DFT results

[PBEsol] ordered Mo0.75W0.25N (space group P-6m2), -0.8% strain applied along the [11-20] axis: N(E) within ~0.2 eV of EF = 0.514 states/eV per atom, strain energy = 1.080 meV per atom, σ_uniaxial (tensile > 0) = -4.564 GPa
[r²SCAN+D3(BJ)] ZrPt2Se6 (space group P-3m1): N(E) within ~0.2 eV of EF = 0.095 states/eV per atom
[LDA] In2Ga2S2TeSe (space group Pm): mh* (harmonic average over directions) = 0.486 m₀
[r²SCAN] KPbSeI (space group R3m): electron effective mass = 0.55 m₀
[r²SCAN] CuAuSn (space group I4/mmm), +4.5% strain applied along the [110] axis (remark: doubtful): strain energy = 6.320 meV per atom
[HSE06] ZrSi2C3 (space group Imm2), (100) in-plane biaxial strain of -2.4%: maximum first-shell Zr–neighbour separation r_max = 2.177 Å, (100) out-of-plane strain = 1.144 %
[PBEsol] Pt2CuAl (space group Fm-3m): N(E) within ~0.2 eV of EF = 0.467 states/eV per atom, average vF = 6.173 10⁵ m/s, free-carrier plasma energy averaged over all directions = 6.793 eV, ρ0λ averaged over transport directions = 8.314 10⁻¹⁶ Ω m², E − E(I4/mmm) = 56.10 meV per atom
[r²SCAN+rVV10] Heusler Co2MnSb (space group Fm-3m): N(E) within ~0.2 eV of EF = 0.193 states/eV per atom, average vF = 8.288 10⁵ m/s, spin polarisation near the Fermi level = 99.90 %, largest single-site spin moment (m_max) = 3.652 μ_B
[PBEsol] KAuTe (space group P63/mmc): ρ = 6.557 g/cm³, average nearest-neighbor distance = 3.008 Å, unit-cell parameter a = 4.666 Å, average distance from the Au site to its 3 nearest neighbors = 2.694 Å [observed: a = 4.646, c = 9.744 Å (diffraction)]
[PBEsol] Sc4SbTe4 (space group C2/m), -3% strain applied along the [001] axis (remark: without LO-TO splitting): ω_max(Γ) = 237 cm^-1
[r²SCAN] Sc2GaAlN4 (space group P3m1) (remark: without LO-TO splitting): ω_max(Γ) = 762 cm^-1
[PBEsol] MgCdZnSe3 (space group P63mc): theoretical minimum direct band gap = 1.020 eV
[r²SCAN+SOC] ordered CaS0.75Se0.25 (space group P4/mmm): average volume per atom = 23.9 Å^3/atom
[PET-OMat-S (machine-learned potential)] K2InBiIBr5 (space group P1): formation enthalpy = -1.25 eV atom⁻¹
[PBEsol] Al7PAs4Sb2 (space group R3m) (remark: without LO-TO splitting): ω_max(Γ) = 427 cm^-1
[r²SCAN] Li2GaScO4 (space group I-4), lattice parameters set to Li2GaAlO4 values: theoretical band gap = 5.21 eV
[PET-OMAD-S+D3(BJ) (machine-learned potential)] BaSbAsO6 (space group P312): VRH shear modulus G = 46.49 GPa, VRH-averaged elastic modulus E = 121.4 GPa, elastic stiffness constant C11 = 220.2 GPa, elastic stiffness constant C12 = 101.5 GPa, elastic stiffness constant C13 = 57.10 GPa, elastic stiffness constant C33 = 122.7 GPa
[HSE06] Ti2CGe MAX phase (space group P63/mmc), (10-10) in-plane biaxial strain of +0.5%: average volume per atom = 13.2 Å^3/atom
[r²SCAN] ZrNbMo (space group P3m1): formation enthalpy = 0.02 eV atom⁻¹
[PBEsol] NbAuAl2 (space group P4/mmm), on the lattice of NbRhAl2: N(E) within ~0.2 eV of EF = 0.367 states/eV per atom, average vF = 5.665 10⁵ m/s, free-carrier plasma energy averaged over all directions = 5.192 eV, ħω_p,ab = 5.282 eV, ρ0λ averaged over transport directions = 12.89 10⁻¹⁶ Ω m², basal-plane ρλ = 12.01 10⁻¹⁶ Ω m²
[PBEsol] V4Cr (space group I4/m): N(E) within ~0.2 eV of EF = 1.393 states/eV per atom, VRH shear modulus G = 40.90 GPa, VRH-averaged elastic modulus E = 115.3 GPa, elastic stiffness constant C11 = 289.4 GPa, elastic stiffness constant C12 = 188.4 GPa, elastic stiffness constant C13 = 153.9 GPa
[HISS] Ga5AlP3N3 (space group P3m1): theoretical band gap = 0.15 eV
[HSE06] ZrNb3Al2C2 (space group P3m1): theoretical band gap = 0.00 eV
[r²SCAN+D4] ordered Mg0.75Cd0.25S (space group P-43m): average volume per atom = 23.1 Å^3/atom
[PBEsol] ZnScGaSe3Te (space group P1): Debye characteristic temperature from elastic data = 165.8 K
[r²SCAN+rVV10] WSn3S3Se5 (space group P3m1): average volume per atom = 23.7 Å^3/atom
[HSE06+D3] tetrafluorogermane (space group I-43m), at 2 GPa: theoretical minimum direct band gap = 8.237 eV
[HSE06] AlInWO6 (space group P312), -1% biaxial strain in the (10-10) plane: theoretical minimum direct band gap = 3.996 eV
[HSE06] CuAuCdSiTe4 (space group I-4): mh* (harmonic average over directions) = 0.187 m₀, mixing enthalpy with respect to I-42m Cu2CdSiTe4 and I-42m Au2CdSiTe4 = -0.893 meV per atom
[PET-OMat-S (machine-learned potential)] MoCuAl2 (space group P4/mmm): elastic stiffness constant C44 = 101.8 GPa, Poisson's ratio (Voigt–Reuss–Hill average) = 0.279, longitudinal sound velocity vl (polycrystalline) = 6.290 km s⁻¹, S-wave velocity of the polycrystalline material = 3.484 km s⁻¹, Debye characteristic temperature from elastic data = 478.0 K
[HSE06] Zr3CoNi2Ga3 (space group P-62m): theoretical band gap = 0.00 eV
[r²SCANh] ordered MnAs2.5P1.5 (space group P1): average volume per atom = 16.5 Å^3/atom